formula	space group	system	method	remark	result	measured
Li2InGaTe4	I-4	-	r2SCAN+rVV10	-	magnetic moment 0.00 μB per atom	-
TeO2	P41212	wavelength: 193	HSE06 with independent particles	-	absorption coefficient at 193 nm on HSE06's bands 59.40 per μm; electronic permittivity by independent particles on HSE06's bands 3.74; Abbe number on HSE06's bands 26.1	TeO2 (alpha, tetragonal paratellurite, P41212): electronic permittivity 5.38 (single crystal, along c, 300 K, FT-IR reflectance)
Tl5Fe8Te10	I4/m	-	DFT (r2SCAN)	-	shear modulus 14 GPa; Young's modulus 36 GPa	-
CdTe(210) surface	Pa-3	-	r2SCAN+rVV10	perhaps lowered by a distortion	surface energy 0.38 J/m²	-
Zr2Co2SnTe	Pmc21	(001) surface	r2SCAN+rVV10	-	surface energy 1.59 J/m²	-
Ti5LiN6	C2/m	-	DFT-PBEsol	-	bulk modulus 267 GPa	-
ilmenite-type MgGeO3	R-3	-	hybrid DFT (HSE06)	-	computed band gap 5.94 eV	MgGeO3 (Pbca): optical gap 5.68 eV (polycrystal, 295 K, diffuse reflectance)
CrScS3	P6322	-	DFT (r2SCAN)	-	volume 19.1 Å³ per atom	-
ZrNi3Y4O14	R-3m	-	r2SCAN+U	-	volume 11.3 Å³ per atom	-
rhombohedral alite (Ca3SiO5)	-	(11-20) face	DFT (r2SCAN)	-	surface energy 1.37 J/m²	-
Li2Ba3ZrSi2O16S2	P-3	-	DFT (r2SCAN)	-	magnetic moment 0.00 μB per atom	-
Bi15YO24	Pm	-	DD-r2SCANH with spin-orbit coupling	-	computed band gap 2.95 eV	-